Computed values

We ran LDA on Li3Ga (Fm-3m) (at 3 GPa) and found that its atomic volume is 13.5 Å³/atom. Experimentally, unstrained CdSe (P63mc) has a volume of 28.05 Å³/atom (diffraction). We ran PBEsol on wurtzite cadmium(II) selenide (+1.6% (11$\bar{2}$0) biaxial strain) and found that its atomic volume is 28.7 Å³/atom. We ran SG4 on TiCu$_5$Sb (P4/mmm) and found that its atomic volume is 14.7 Å³/atom. When Ti$_2$TaAl$_3$ (Cmmm) is calculated with PET-OMAD-S (machine-learned potential), the atomic volume is 15.9 Å³/atom.